{"compound": "beta-ferric oxide", "method": "r2SCAN meta-GGA", "volume [Å³ per atom]": 10.3, "experiment": "Fe2O3 (R-3c): volume = 10.06 Å³/atom (diffraction)"}
{"compound": "NiMo3B3", "space_group": "Cmcm, no. 63", "method": "r2SCAN meta-GGA", "volume [Å³ per atom]": 10.2}
{"compound": "Mn2MoB4", "space_group": "Immm, no. 71", "method": "r2SCAN meta-GGA", "volume [Å³ per atom]": 8.5}
{"compound": "uzonite (tetraarsenic pentasulfide)", "method": "r²SCAN+rVV10", "volume [Å³ per atom]": 25.2, "experiment": "volume = 25.16 Å³/atom (diffraction)"}
{"compound": "CoVNb", "space_group": "Amm2, no. 38", "method": "r2SCAN meta-GGA", "volume [Å³ per atom]": 13.9}
{"compound": "chalcopyrite magnesium silicon phosphide", "method": "r²SCAN+rVV10", "volume [Å³ per atom]": 20.7, "experiment": "volume = 20.65 Å³/atom (diffraction)"}
{"compound": "InAsS", "space_group": "Pnma, no. 62", "method": "r²SCAN+rVV10", "volume [Å³ per atom]": 24.7}
{"compound": "Ga3FeTc2", "space_group": "P4/mmm, no. 123", "method": "r2SCAN meta-GGA", "volume [Å³ per atom]": 13.8}
{"compound": "Li2KAs", "space_group": "Pmmn, no. 59", "method": "r2SCAN meta-GGA", "volume [Å³ per atom]": 23.3}
{"compound": "InNiO3", "space_group": "Pnma, no. 62", "method": "HSE06 hybrid DFT", "volume [Å³ per atom]": 10.0}
{"compound": "VZrGe", "space_group": "I4/mmm, no. 139", "method": "r2SCAN meta-GGA", "volume [Å³ per atom]": 17.1}
{"compound": "BaMn2O4", "space_group": "Pbcm", "method": "r²SCAN+U", "volume [Å³ per atom]": 13.3}